Calculated properties

At the DFT (r2SCAN) level, a Cd_Sn center in SnCu4Ag (space group F-43m, no. 216) (1 in 4) shows a length of lattice vector a of 6.978 angstrom, an average of the 16 shortest interatomic distances from the doping site of 2.915 angstrom and a relative change in volume per atom of -0.024 %.
According to r²SCAN+rVV10, the GaNiAg2F8 (010) surface (space group Cmmm, no. 65) (11.1 Å film) (remark: doubtful: it includes the strain energy of another functional's geometry) has a surface energy per unit area of 0.30 J m-2.
According to DFT (r2SCAN), Mn4VFeGe2N2 (space group I422) (remark: doubtful) has an average volume per atom of 12.0 Å³/atom.
According to HSE03+SOC, the (11-20) surface of Y2CF2 (space group P-3m1) (7.3 Å film) has an ionization potential (IP) of 3.25 eV.
According to r²SCAN+D3(BJ), a sheet of InGa3TeSe3 (space group Cm) (1 layer) has a cleaving energy of 0.24 J m-2.
According to DFT (r2SCAN), the (010) surface of Sb2Se3 (space group P21/m) (4.0 Å film) has an electron affinity (EA) of 3.63 eV. Experiment gives Sb2Se3 (Pnma) an electron affinity of 4.15 eV.
According to vdW-DF-cx+SOC, SnIrMg (space group P4/nmm, no. 129) has a density of states N(E) averaged over approximately EF ± 0.4 eV of 0.383 states/eV per atom.
At the TPSS level, PtK2I3Br (space group Amm2, no. 38) (remark: doubtful) shows a harmonic mean of the directional hole effective masses of 2.276 m_e.
At the DFT-PBEsol level, Al4GaP4As (space group Imm2, no. 44) shows an average volume per atom of 20.9 Å³/atom.
According to DFT-PBEsol, Tl2MnSnCl6 (space group R-3) (remark: not the ground state) has a magnetization M of 0.50 μB per atom.
According to DFT-PBEsol, the Ta3Se4 (11-20) surface (space group P6_3/m, no. 176) (10.0 Å film) has a density of states N(E) averaged over approximately EF ± 0.2 eV of 0.556 states/eV per atom.
At the rVV10 level, a Se_Cl center (2-fold site) in H4CdCN2OCl2 (space group P-1, no. 2) (1 in 8) (remark: doubtful: the cell isn't fully relaxed) shows a substitution energy of 2.72 eV.
At the DFT (r2SCAN) level, the IrSi (100) surface (space group P2_1/c, no. 14) (8.4 Å film) shows a WF of 5.05 eV. When IrSi (Pnma) is measured, the work function is 5.08 eV (photoemission in UHV).
At the hybrid DFT (HSE06) level, a neutral Sn vacancy (next to 6 Ca and 3 Sr) in SrCaSn (space group P31m) (27-atom cell) (remark: doubtful: the moment doesn't fit the electron count, so bands are partly filled on this k-mesh) shows a theoretical E_LUMO − E_HOMO of 0.000 eV, a total magnetization of the cell of 1 Bohr magnetons and a maximum local spin moment of 0.020 Bohr magnetons.
According to hybrid DFT (HSE06), a neutral V_Cu center in B27 CuY (32-atom cell, Cu-rich) (remark: doubtful: it includes the strain energy of another functional's geometry) has an energy of formation of 1.00 eV.
According to r²SCAN+D3(BJ), a neutral V_Ru center (4-fold site) in Ru6ZrP4 (space group P-6m2, no. 187) (33-atom cell, from the pure elements) has an energy of formation of 1.62 eV.
According to DFT-PBEsol, a neutral Sb vacancy in BaIn2Sb (space group P4mm) (32-atom cell, from the pure elements) has an energy of formation of 1.62 eV.
At the DFT (r2SCAN) level, the (100) surface of LaNiRhSn2 (space group P4/nmm) (6.6 Å film) shows a density of states N(E) averaged over approximately EF ± 0.2 eV of 0.869 states/eV per atom.
According to r²SCAN+D3(BJ)-ATM, the (110) surface of Mg5Pd4Sn (space group P4/mmm) (6.6 Å film) has a density of states N(E) averaged over approximately EF ± 0.2 eV of 0.408 states/eV per atom.
At the DFT (LDA) level, ZrTiPt2Si2 (space group P-4m2) shows a theoretical largest spacing between adjacent energy levels near the Fermi level of 0.992 eV and a theoretical E_LUMO − E_HOMO of 0.992 eV.
At the TPSS level, a Si_Ge center in monoclinic In2Ge2O7 (10% Si) shows a theoretical largest spacing between adjacent energy levels near the Fermi level of 2.424 eV and a theoretical E_LUMO − E_HOMO of 2.424 eV. In experiments on undoped In2Ge2O7 (C2/m), the band gap is 4.43 eV.
According to rev-vdW-DF2, Hf5Pd3 (space group P4/mmm) (remark: doubtful: it includes the strain energy of another functional's geometry) has a formation enthalpy of -0.54 eV/atom.
At the DFT-PBEsol level, D03 Mn3Si (remark: doubtful) shows a length of lattice vector a of 5.566 angstrom. Experiment gives it a = 5.715 Å (diffraction).
At the DFT (r2SCAN) level, PbHgCu2Se4 (space group Amm2, no. 38) shows an average volume per atom of 25.7 Å³/atom.